First-principles data

* Fe2SnGe in P6/mmm: r²SCAN largest local moment 2.53 Bohr magnetons, saturation magnetisation μ_0M_s 0.01 T, modulus of the electron spin polarization P(EF) 6 %, energetic preference for ferromagnetism over the lowest-lying alternative ordering -18 meV per magnetic atom
* SrZr2O5 in P2/m, no spin: r²SCAN cell volume per atom 15.1 A^3/atom
* Mn7Ir4Pt in P-4m2: r²SCAN (remark: the magnetic order is undecided) largest local moment 3.82 Bohr magnetons, saturation magnetisation μ_0M_s 0.00 T, modulus of the electron spin polarization P(EF) 0.00 %, energetic preference for ferromagnetism over the lowest-lying alternative ordering -378 meV per magnetic atom
* V3Fe5Zn2 in I4/mmm: r²SCAN D_calc 6.78 g/cc, formation energy with respect to competing phases 243 meV per atom, E_coh per atom 3.91 eV per atom, D(EF) 0.50 per eV per atom
* BeNiSi in P-62m, No. 189: r²SCAN cell volume per atom 10.3 A^3/atom
* AlYSr2O5 in P21/c, No. 14: r²SCAN E_form -3.38 eV per atom
* Mo7La7O30 in R-3, No. 148: r2SCAN+U E_form -2.84 eV per atom
* magnesium orthosilicate in I-4, No. 82: r²SCAN cell volume per atom 12.4 A^3/atom; vs expt.: Mg2SiO4 (Pnma): volume = 10.36 Å³/atom (295 K, diffraction)
* Al3In2Sc2MnO12 in P-6m2, No. 187: r²SCAN cell volume per atom 10.8 A^3/atom
* monoclinic GeAs in C2/m: HSE06 calculated smallest direct gap 0.95 eV; vs expt.: band gap = 0.8 eV (monoclinic layered, single crystal, 77 K, scanning tunnelling spectroscopy)
* YLi in P21/m, No. 11: r²SCAN cell volume per atom 27.4 A^3/atom
* Fe3Ni2N in C2/m: r²SCAN calculated band gap 0.00 eV
* YRb2SbSe2S2 in R-3m, No. 166: HSE06 calculated smallest direct gap 2.13 eV
* RuMnBaNaO6 in F-43m, No. 216: r²SCAN E_form -1.90 eV per atom
* Ga2LaP3 in Amm2, No. 38, nonmagnetic calculation: r2SCAN+rVV10 cell volume per atom 22.8 A^3/atom
* ScSiS3 in R-3, No. 148: r2SCAN+rVV10 magnetic moment 0.00 μB per atom
* PaThBiO6 in Imm2, No. 44: r²SCAN D_calc 10.10 g/cc, formation energy with respect to competing phases 12 meV per atom, E_coh per atom 6.80 eV per atom
* Zr3NbNi2 in Fd-3m, (111) surface, no spin: r²SCAN specific surface energy 2.03 J/m²
* antifluorite potassium oxide in Fm-3m, No. 225: the RPA on two polymorphs random-phase approximation (RPA) correction to the energy with respect to the initial structure 0.0 meV per atom, RPA relative energy (starting structure as zero) 0.0 meV per atom, extra stabilisation relative to the starting phase due to the random phase approximation 0.0 meV per atom
* antimony monoiodide in P21/m, No. 11, nonmagnetic calculation: r2SCAN+rVV10 D_calc 5.14 g/cc, E_coh per atom 2.28 eV per atom, D(EF) 0.004 per eV per atom
* Ni6PtO8 in Fm-3m: r2SCAN+U cell volume per atom 9.9 A^3/atom
* OsRhYS5 in Pca21, No. 29: r2SCAN+rVV10 magnetic moment 0.00 μB per atom
* Ru2FeCuO6 in Ibca, No. 73: r2SCAN+U cell volume per atom 10.6 A^3/atom
* Y3CuAs2O2 in P63mc: r2SCAN+rVV10 calculated smallest direct gap 0.58 eV
* MnHfGe in Pnma, No. 62: r²SCAN G 88 GPa, E-modulus 216 GPa
* thallium metavanadate in Pm-3m, No. 221, double counting: following, bands: pbesol, kelvin: 600: PBEsol+DMFT at 600 K minimum of the magnetic-ion character at the VBM and at the CBM (DMFT, 0 if gapless or if the gap is set by a wide band) 0.00 %
* Ti4MnGa3 in P4/mmm, (100) surface: r²SCAN specific surface energy 1.88 J/m²
* HgCuO2 in I41/a, No. 88, double counting: following, kelvin: 600: PBEsol+DMFT at 600 K, paramagnetic maximum persistent local magnetic moment along one axis in the paramagnetic state (DMFT) 0.80 Bohr magnetons, largest unscreened (instantaneous) local moment along one axis within DMFT 0.93 Bohr magnetons
* TiPb2O5 in Immm, No. 71: r2SCAN+rVV10 D_calc 8.79 g/cc, formation energy with respect to competing phases 289 meV per atom, E_coh per atom 4.89 eV per atom, D(EF) 0.42 per eV per atom
* Ga3NbB2 in P-1, No. 2: r²SCAN E_form -0.33 eV per atom
* AlIrMn3(010) surface in P212121, No. 19: r²SCAN WF 4.37 eV
* Cu2HgO4 in P-1: r2SCAN+rVV10 calculated smallest direct gap 0.77 eV